Simulation summary

| crystal | symmetry | case | lab value | method | remark | result |
|---|---|---|---|---|---|---|
| Zr3S4Te2 | P-3m1 | -0.5% biaxial strain in the (0001) plane | - | rVV10 | without LO-TO splitting | highest Γ-point phonon frequency 309 1/cm |
| Ti2Cd | I4/mmm | - | - | LDA+SOC | - | density of states within about 0.2 eV of the Fermi energy 0.652 states/eV per atom; mean Fermi velocity ⟨v_F⟩ 3.006 10⁵ m/s |
| tetragonal InGeS | P4/nmm, tetragonal | - | - | PBEsol | - | density of states within about 0.2 eV of the Fermi energy 0.361 states/eV per atom |
| monoclinic Sn3Ge3Se4Te2 | Cm, monoclinic | - | - | LDA | doubtful: it includes the strain energy of another functional's geometry | ΔH_f -0.27 eV per atom |
| InGaPSb | Pmn21 | on the lattice of InGaAsSb | - | r2SCAN+rVV10+SOC | - | density of states within about 0.2 eV of the Fermi energy 0.015 states/eV per atom |
| orthorhombic HfSiC2 | Pmn21, orthorhombic | - | - | PBEsol | - | ΔH_f -0.25 eV per atom |
| monoclinic Au6In | C2/m, monoclinic | - | - | r²SCAN | - | ΔH_f -0.08 eV per atom |
| monoclinic HfIn | P21/m, monoclinic | - | - | r²SCAN | - | avg. NN distance at the Hf site (12 neighbors) 3.123 Å |
| orthorhombic KNbS3 | Amm2, orthorhombic | - | - | r²SCAN | doubtful: it relaxed to a cell whose proportions differ from the given one's by over 8% | computed lowest direct bandgap 1.422 eV |
| InAlPAs | P-4m2 | - | - | r²SCAN | - | elastic modulus C33 106.5 GPa; elastic modulus C44 50.19 GPa; Hill-averaged Poisson ratio 0.273; Vickers hardness (empirical model) 5.881 GPa; longitudinal wave speed c_L in a polycrystal 5.419 km s⁻¹; v_t (polycrystal) 3.027 km s⁻¹ |
| cubic Au3Cd | Pm-3m, cubic | - | - | PBEsol | doubtful | mean Fermi velocity ⟨v_F⟩ 10.94 10⁵ m/s |
| Rb2ScInBr6 | R-3 | - | - | PBEsol | without LO-TO splitting | highest Γ-point phonon frequency 222 1/cm |
| tetragonal CrAu5 | P4/mmm, tetragonal | - | - | PBEsol+SOC | not the ground state | net magnetization 0.62 μB per atom |
| SrCaMgGa | F-43m | - | - | PBEsol | - | density of states within about 0.2 eV of the Fermi energy 0.610 states/eV per atom; mean Fermi velocity ⟨v_F⟩ 5.156 10⁵ m/s; polycrystalline shear modulus in the Voigt-Reuss-Hill approximation 18.64 GPa; polycrystalline Young's modulus (Hill) 46.28 GPa; elastic modulus C11 42.69 GPa; elastic modulus C12 23.33 GPa |
| tetragonal WRu2Si | P4/mmm, tetragonal | - | - | r²SCAN | without LO-TO splitting | highest Γ-point phonon frequency 361 1/cm |
| orthorhombic ZrTiTa2Mo6 | Amm2, orthorhombic | -0.5% equibiaxial strain in (001) | - | PBEsol | - | average volume per atom 16.2 Å³ per atom |
| trigonal CsRb3K2As2 | P3m1, trigonal | at 1 GPa | - | HISS | - | computed energy band gap 0.83 eV |
| cubic Co7Au | Fm-3m, cubic | - | - | r2SCAN+rVV10 | - | average volume per atom 11.6 Å³ per atom |
| SrRu2O6 | P-31m | -4.5% biaxial strain in the (0001) plane, other dimensions held | unstrained SrRu2O6 (P-31m): band gap = 0.4 eV (single crystal, 10 K, Ru L3 RIXS) | HSE06 | - | computed energy band gap 0.23 eV |
| ScAlPAs | R3m | -0.5% biaxial strain in the (11-20) plane | - | LDA | - | E_strained − E_unstrained 0.399 meV atom⁻¹; average in-plane normal stress (+ tensile, − compressive) -0.542 GPa |
| trigonal SrGaP | P3m1, trigonal | - | - | r²SCAN | - | density 4.266 g/cm3; nearest-neighbor distance averaged over all atoms 2.707 Å; unit-cell parameter a 4.031 Å; cell parameter along the c axis 5.210 Å; avg. NN distance at the P site (3 neighbors) 2.536 Å |
| tetragonal NbNi2Cu | P4/mmm, tetragonal | in the NbIr2Cu lattice | - | HSE06 | - | net magnetization 0.55 μB per atom |
| rhombohedral KRhTe2 | R-3m, rhombohedral | - | - | PET-OMat-S (machine-learned potential) | - | elastic modulus C44 15.83 GPa; Hill-averaged Poisson ratio 0.296; longitudinal wave speed c_L in a polycrystal 3.388 km s⁻¹; v_t (polycrystal) 1.825 km s⁻¹; Debye temperature from elastic constants 197.8 K |
| tetragonal Sr2InO3H | I4mm, tetragonal | - | - | RPA@r2SCAN | - | ΔH_f -2.08 eV per atom |
| orthorhombic ZrMoSiGe | Pmm2, orthorhombic | in the TiMoSiGe lattice | - | PBEsol | - | nearest-neighbor distance averaged over all atoms 2.556 Å; avg. NN distance at the Zr site (12 neighbors) 2.843 Å |
| tetragonal Ta4Mo | I4/m, tetragonal | - | - | PBEsol+SOC | - | computed energy band gap 0.00 eV |
| tetragonal V8Ir | I4/mmm, tetragonal | - | - | TM | - | ΔH_f -0.23 eV per atom |
| tetragonal CdSiN2 | I-42d, tetragonal | at 20 GPa | - | PET-OMat-S (machine-learned potential) | - | average volume per atom 11.0 Å³ per atom |
| rhombohedral NaKF2 | R-3m, rhombohedral | - | - | PBEsol | - | computed energy band gap 6.08 eV |
| rhombohedral MgHgS2 | R-3m, rhombohedral | - | - | vdW-DF-C09 | - | computed energy band gap 1.16 eV |
| Zn2PbO4 | Cmmm | - | - | r2SCAN-L | - | computed energy band gap 0.00 eV |
| rhombohedral Na4ZnP2 | R-3m, rhombohedral | - | - | r²SCAN | - | computed energy band gap 1.36 eV |